La21Mn8Sn7C12 (Fm-3m): calculated and measured properties

Volume. Calculations give 24.02 Å³/atom with r²SCAN. In the lab it is 24.45 Å³/atom (295 K, diffraction).